When In₂AlAs₃ (space group Imm2, orthorhombic) is calculated with PET-MAD-S 1.6 (machine-learned potential), the mean atomic volume is 26.4 A^3/atom.

We ran SevenNet-0 (machine-learned potential) on Si and found that its mean atomic volume is 20.4 A^3/atom. Measurements on Si (Fd-3m) find a volume of 20.02 Å³/atom (diffraction).

When Ni₃Sn₄ (space group C2/m, monoclinic) is calculated with LDA, the mean atomic volume is 17.2 A^3/atom. When it is measured, the volume is 17.86 Å³/atom (diffraction).

When CoTe2 (space group Pnnm) is calculated with PET-MAD-S 1.6 (machine-learned potential), the mean atomic volume is 21.8 A^3/atom. Experiment gives it a volume of 21.60 Å³/atom (diffraction).

When Cs₂SiCl₅F (space group I4mm, tetragonal) is calculated with LDA, the mean atomic volume is 25.9 A^3/atom.

We ran PBEsol on B20 MnSi (space group P2₁3, cubic) and found that its mean atomic volume is 11.2 A^3/atom. In experiments on it, the volume is 11.82 Å³/atom (diffraction).

We ran SevenNet-0 (machine-learned potential) on CoAl (space group R3̄m, rhombohedral) and found that its mean atomic volume is 11.6 A^3/atom.

We ran r2SCAN on LiSc2Pt (space group Fm-3m) and found that its mean atomic volume is 17.9 A^3/atom.

When GeBiSbSe₄ (space group R3m, rhombohedral) is calculated with rev-vdW-DF2, the mean atomic volume is 26.6 A^3/atom.

When Al₂InGa₃As₆ (space group P31m, trigonal) is calculated with PBEsol, the mean atomic volume is 23.8 A^3/atom.

We ran LDA on ordered Ge₀.₅Si₀.₅O₂ (space group Pmn2₁, orthorhombic) and found that its mean atomic volume is 8.4 A^3/atom.

When SnHfO₄ (space group Cmmm, orthorhombic) is calculated with r2SCAN, the mean atomic volume is 12.3 A^3/atom.

When ordered Hf₂Al₀.₇₅Ga₀.₂₅ (space group P422, tetragonal) is calculated with PBE, the mean atomic volume is 20.2 A^3/atom.

We ran r2SCAN on fcc Sc and found that its mean atomic volume is 25.1 A^3/atom. In experiments on it, the volume is 23.41 Å³/atom (diffraction).

When Hf₈BN₃O₄ (space group R3̄m, rhombohedral) is calculated with MACE-MPA-0 (machine-learned potential), the mean atomic volume is 12.0 A^3/atom.

We ran PBEsol on Pd₄Se (space group P4̄2₁c, tetragonal) and found that its mean atomic volume is 15.4 A^3/atom.

We ran rigid-ion Morse (force field) on BaCaZr2O6 (space group P4/mmm) and found that its mean atomic volume is 14.4 A^3/atom.

We ran PBE on Si3GeN4O2 (space group P1) and found that its mean atomic volume is 12.7 A^3/atom.

When Ca₂CuO₃ (space group Immm, orthorhombic) is calculated with optB88-vdW, the mean atomic volume is 12.7 A^3/atom. Experimentally, Ca2CuO3 (Immm) has a volume of 12.56 Å³/atom (diffraction).

When Sc₂Hf₅ZrN₂ (space group Amm2, orthorhombic) is calculated with PBE, the mean atomic volume is 18.7 A^3/atom.

When GaP is calculated with PET-MAD-S 1.6 (machine-learned potential), the mean atomic volume is 20.2 A^3/atom. In experiments on it, the volume is 20.24 Å³/atom (diffraction).

We ran PET-OMat-S (machine-learned potential) on AuCdSb (space group F4̄3m, cubic) and found that its mean atomic volume is 25.1 A^3/atom.

When In₆SbAs₂P₃ (space group P31m, trigonal) is calculated with r2SCAN+rVV10, the mean atomic volume is 27.7 A^3/atom.

When W₂MoSi₆ (space group C222, orthorhombic) is calculated with PBEsol, the mean atomic volume is 13.3 A^3/atom.

We ran PBE+D3(BJ) on NbSSe (space group R3m, rhombohedral) and found that its mean atomic volume is 19.8 A^3/atom.

We ran PBE+D3(BJ) on CuScAsCl (space group R3m, rhombohedral) and found that its mean atomic volume is 22.1 A^3/atom.

We ran PBE+U+D3(BJ) on rutile HfO₂ and found that its mean atomic volume is 12.7 A^3/atom. Measurements on HfO2 (P21/c) find a volume of 11.53 Å³/atom (diffraction).

When chalcopyrite CdSnP₂ (space group I4̄2d, tetragonal) is calculated with LDA, the mean atomic volume is 24.7 A^3/atom.

When MgSn₄Se₃Te₂ (space group Cm, monoclinic) is calculated with PBE, the mean atomic volume is 28.9 A^3/atom.

When MnCoB₂ (space group Pmc2₁, orthorhombic) is calculated with PBEsol, the mean atomic volume is 7.8 A^3/atom.

When 1T'-TaTe2 (space group C2/m) is calculated with PBEsol, the mean atomic volume is 25.3 A^3/atom. Experimentally, it has a volume of 26.32 Å³/atom (diffraction).

We ran r2SCAN+D4 on Th₂Ga (space group I4/mcm, tetragonal) and found that its mean atomic volume is 27.4 A^3/atom. Experimentally, it has a volume of 27.75 Å³/atom (diffraction).